Computed values

Compound  Space group  System  Method  Remark  Result  measured
Ba2ZnReO6  Fm-3m  -  DFT (PBE)  -  highest spin moment of any atom 0.711 μB  -
Si5C3  P-43m  -  HSE06+D3(BJ)  -  theoretical bandgap 0.00 eV  -
zircon-type yttrium orthophosphate  -  under +2.25% shear between [100] and [001]  PET-MAD-S 1.6 (machine-learned potential)  without LO-TO splitting  highest optical phonon frequency at Γ 1018 cm-1  unstrained YPO4 (I41/amd): highest zone-centre phonon = 1058 cm⁻¹ (Raman)
α-stannous oxide  -  (001) in-plane biaxial strain of -1.6%  rSCAN  -  DOS within ~0.2 eV of EF 0.043 states/eV per atom  -
CdZnO2  P3m1  5 GPa  PBE+U  -  lowest zone-center optical phonon frequency (negative if imaginary) 61.57 cm-1  -
silicon dioxide  P212121  -  WC  -  theoretical bandgap 6.03 eV  SiO2 (quartz, P3121): band gap = 9.0 eV (approximate)
Pb2PtMoF12  C2/m  -  DFT (PBE)  -  mean atomic volume 15.6 Å^3/atom  -
3R-WS2  R3m  -  r2SCAN+D3(BJ)  -  lowest zone-center optical phonon frequency (negative if imaginary) 300.1 cm-1; average electronic part of the relative permittivity 10.81; long-wavelength refractive index n∞ averaged over polarisation directions 3.288  electronic permittivity = 6.8 (3R, along c, from reflectance at 0.83 um, at liquid-nitrogen temperature); WS2 (layered, uniaxial, P63/mmc): refractive index = 2.44 (at 1550 nm, along c, spectroscopic ellipsometry)
Al2InGaO6  P-3m1  uniaxially strained by +1.5% along [0001]  DFT-LDA  -  E(ε) − E(0) 1.947 meV per atom; uniaxial stress (tension positive) 4.452 GPa  -
Sr2ZrTiO6  Pmm2  -  DFT (PBEsol)  -  mean atomic volume 13.1 Å^3/atom  -
hafnium germanate  P-4m2  -  LDA+U  -  conduction-band effective mass 0.25 m_0  -
B-Ta2O5  C2/c  +2.4% biaxial strain in the (001) plane  DFT (PBEsol)  -  theoretical bandgap 2.96 eV  unstrained Ta2O5 (phase not stated): band gap = 4.0 eV